First-principles data

We ran HSE06 on L12 CoPt$_3$ (+2% (110) biaxial strain) and found that its theoretical electronic band gap is 0.00 eV.

When Ga4STe5 (space group C2/m) is calculated with r²SCAN (remark: doubtful: this method may have relaxed the cell to another structure than the given one), the electronic density of states near the Fermi level (within about 0.2 eV) is 0.397 states/eV per atom.

When Zr4N2O5 (space group I4cm) (+2% biaxial strain in the (110) plane, other dimensions held) is calculated with rev-vdW-DF2, the theoretical minimum vertical band gap is 2.493 eV.

We ran PET-OMat-S+D3(BJ) (machine-learned potential) on Hf$_4$ZrS$_6$Se$_4$ (space group P3m1) (at 0.5 GPa) and found that its V/N is 22.4 A^3/atom.

When ZnRhF$_6$ (space group R-3) is calculated with PBEsol, the V/N is 12.2 A^3/atom.

We ran PBEsol on Na$_4$CdAs$_2$ (space group R-3m) and found that its formation energy from the elements is -0.35 eV atom⁻¹.

We ran r²SCAN on Mg2Cd2SSe3 (space group P3m1) and found that its compression modulus is 53 GPa.

When MgAl$_2$B$_6$ (space group P6/mmm) is calculated with PET-OMAD-S (machine-learned potential), the V/N is 8.7 A^3/atom.

When CoNi$_2$In$_3$ (space group P-3m1) is calculated with PBEsol, the V/N is 14.8 A^3/atom.

We ran PET-OMat-S (machine-learned potential) on Co$_3$CuO (space group Pm-3m) and found that its aggregate compressional wave velocity V$_P$ is 4.043 km s⁻¹, its polycrystalline shear wave velocity is 1.873 km s⁻¹ and its Debye temperature from elastic wave velocities is 273.2 K.

When Ca$_4$BiSe$_2$Cl (space group I4/mmm) is calculated with r²SCAN (remark: doubtful), the harmonic mean of the directional hole effective masses is 0.439 m_0.

When SrLa$_2$Pd$_9$ (space group R-3m) (at 12 GPa) is calculated with r²SCAN, the cell parameter a is 5.301 angstrom, the c is 26.31 angstrom, the ρ is 10.29 g/cm³, the average nearest-neighbor distance is 2.739 angstrom, the shortest Sr–neighbor distance in the first coordination shell is 3.061 angstrom and the d$_{max}$ from Sr to its first coordination shell is 3.635 angstrom.

When Al$_6$C$_3$N$_2$ (space group R-3m) (uniaxially strained by +1% along [1-100]) is calculated with r²SCAN, the V/N is 11.2 A^3/atom. When unstrained Al6C3N2 (R-3m) is measured, the volume is 11.08 Å³/atom (diffraction).

When HfTi$_2$PdNi$_3$P$_4$ (space group Pm) (at 6 GPa) is calculated with PBEsol, the theoretical electronic band gap is 0.00 eV.

We ran PBEsol+DMFT on FeAlO$_4$ (space group P2$_1$/c) (remark: not the ground state) and found that its maximum PM-phase persistent d-shell moment is 2.825 Bohr magnetons and its largest instantaneous d-electron local moment is 3.092 Bohr magnetons.

When tetragonal AlGeO₆Ta (space group P4₂nm) is calculated with mBJ, the average electron effective mass is 0.93 m_0.

We ran HSE06 on CdBH$_5$ (space group C2/c) (-0.5% (001) biaxial strain) and found that its cell parameter a is 6.720 angstrom, its unit-cell parameter b is 7.357 angstrom, its c is 6.662 angstrom, its ρ is 2.925 g/cm³, its average nearest-neighbor distance is 1.402 angstrom and its shortest Cd–neighbor distance in the first coordination shell is 1.836 angstrom.

We ran PBEsol on CuInSn (space group R-3m) and found that its electronic density of states near the Fermi level (within about 0.2 eV) is 0.421 states/eV per atom.

When LiYTi$_2$O$_6$ (space group R3) (uniaxially strained by -0.5% along [11-20]) is calculated with PBEsol, the strain energy is 0.181 meV per atom and the uniaxial normal stress (compression negative) is -0.908 GPa.

We ran PBEsol on Sc$_3$CoRh$_2$Pt$_6$ (space group C2/m) (-2.4% (001) biaxial strain) and found that its V/N is 14.4 A^3/atom.

When AuCoO$_2$ (space group P6$_3$/mmc) (uniaxially strained by -1.5% along [0001]) is calculated with r²SCAN, the V/N is 10.9 A^3/atom.

We ran r²SCAN+D3(BJ) on Cd3HgTe4 (space group Pm-3m) and found that its V/N is 27.7 A^3/atom.

We ran r²SCANh+SOC on Pb4Sn2S3Se3 (space group Cm) (-1.5% biaxial strain in the (100) plane, other dimensions held) and found that its theoretical minimum vertical band gap is 0.445 eV.

We ran PBEsol on BaSrScHfO$_6$ (space group F-43m) and found that its ν$_{VRH}$ is 0.269, its aggregate compressional wave velocity V$_P$ is 6.227 km s⁻¹, its polycrystalline shear wave velocity is 3.503 km s⁻¹ and its Debye temperature from elastic wave velocities is 480.9 K.